compound; space group; case; theory; result; measured
Ge₄O₁₄Pb₃SnZn; C2; -; r2SCAN+U, scaled to measurement; Mn²⁺ emission energy (r2SCAN+U) 1.84 eV; -
BaGeMg (001) surface; P4/nmm; -; PBE; surface formation energy 0.25 J/m²; -
lithium gallium selenide; Pna2₁; -; HSE06; theoretical band gap 3.26 eV; band gap = 3.13 eV (295 K, optical transmittance)
CdSiP2; I-42d; (110) surface; HSE06, with the vacuum from r2SCAN+rVV10; "HSE06 ionization potential 5.81 eV; EA (HSE06) 3.83 eV"; -